{"compound": "As₂Ba₂O₂Zn₃", "space_group": "I4/mmm", "method": "DFT (PBEsol)", "length of lattice vector a [Å]": 4.150, "lattice parameter c [Å]": 19.52, "density ρ [g/cc]": 6.448, "mean nearest-neighbour (NN) spacing [Å]": 2.431, "shortest O–neighbor distance in the first coordination shell [Å]": 2.075, "distance from oxygen to the furthest atom in its first coordination sphere [Å]": 2.075, "observed": "a = 4.22 Å"}